Calculated properties

MoRu in P-6m2, [11-20] axis strained uniaxially by +1%
functional: MACE-MPA-0 (machine-learned potential)
volume: 14.9 Å³ per atom

β-LiAl in Fd-3m
functional: r²SCAN
volume: 15.9 Å³ per atom

LuGa$_2$AlSe$_6$ in R3
functional: GGA-PBEsol
volume: 22.5 Å³ per atom

NaBaZrBiO6 in F-43m
functional: GGA-PBEsol
volume: 14.4 Å³ per atom

Cd2AsI in P-6m2, at 0.5 GPa
functional: r²SCAN
volume: 27.1 Å³ per atom

B11 TiAg, [100] axis strained uniaxially by -0.75%
functional: EAM (force field)
volume: 17.7 Å³ per atom
measured: unstrained TiAg (P4/mmm): volume 17.17 Å³/atom (diffraction)

ordered Hf$_{0.5}$Zr$_{0.25}$Ti$_{0.25}$O$_2$ in P-42m, (001) in-plane biaxial strain of -2.4%
functional: GGA-PBEsol
volume: 10.3 Å³ per atom

CdHgSe2 in P-4m2
functional: PBE+D3
volume: 28.5 Å³ per atom

PbB$_2$GeO$_6$ in R-3, (0001) in-plane biaxial strain of +3%
functional: GGA-PBEsol
volume: 11.2 Å³ per atom

CuBiO$_3$ in R-3c
functional: SevenNet-l3i5 (machine-learned potential)
volume: 13.9 Å³ per atom

WCrO$_6$ in Pmm2
functional: GGA-PBEsol
volume: 13.3 Å³ per atom

Sn$_2$HfGeAs$_4$ in Cm
functional: GGA-PBEsol
volume: 28.0 Å³ per atom

antimony telluride in R-3m, (0001) in-plane biaxial strain of +2%
functional: LDA
volume: 31.5 Å³ per atom
measured: unstrained Sb2Te3 (R-3m): volume 31.97 Å³/atom (302 K, diffraction)

cubic diamond (carbon), (111) in-plane biaxial strain of +0.5%
functional: r2SCAN+D3(BJ)
volume: 5.7 Å³ per atom
measured: unstrained C (Fd-3m): volume 5.67 Å³/atom (313 K, diffraction)

Sn$_3$CdO$_4$ in C2/m, (001) in-plane biaxial strain of +1.2%
functional: rev-vdW-DF2
volume: 16.7 Å³ per atom

Pt$_2$AgCu$_5$ in Cmmm, (010) in-plane biaxial strain of +1.5%
functional: EAM (force field)
volume: 12.8 Å³ per atom